Computed values

compound, symmetry, experiment, functional, remark, volume [A^3/atom]
scheelite-type BaO4W, No. 88, -, AM05, -, 16.8
Br2Hg3Se2, No. 12, volume 28.79 Å³/atom (diffraction), GGA-PBEsol, -, 28.9
red bronze KMo3O9, -, volume 13.59 Å³/atom (diffraction), HSEsol, -, 13.7
B2S3-I, -, volume 20.04 Å³/atom (diffraction), LAK, -, 20.8
D022 Pt3V, No. 139, volume 14.58 Å³/atom (diffraction), rVV10, -, 15.4
Cs2HgS8Sn3, No. 19, "volume 30.25 Å³/atom (293 K, diffraction)", BLYP, it relaxed far from the starting structure, 39.7
defect chalcopyrite CdGa2S4, -, volume 22.37 Å³/atom (diffraction), HSE06, -, 23.1
HfRh3, No. 221, volume 14.96 Å³/atom (diffraction), AM05, -, 14.7
pyrite FeS2, -, volume 13.24 Å³/atom (diffraction), LDA, -, 12.3
honeycomb IrNa2O3, -, -, SCAN, -, 11.1
marcasite-type RuSb2, -, volume 21.05 Å³/atom (diffraction), BLYP, -, 23.3
InNaSe2, No. 166, volume 23.79 Å³/atom (diffraction), HSE06+D3, -, 22.6
kagome-staircase Ni3O8V2, -, volume 10.65 Å³/atom (diffraction), optB86b-vdW, -, 10.5
wurtzite-stannite Cu2CdGeS4, Pmn21, volume 19.85 Å³/atom (diffraction), BEEF-vdW, -, 20.9
calcite-type BFeO3, -, volume 8.95 Å³/atom (diffraction), GGA-PBEsol, -, 8.8
ZnIn2Te4, I-4, -, GGA-PBEsol, -, 32.8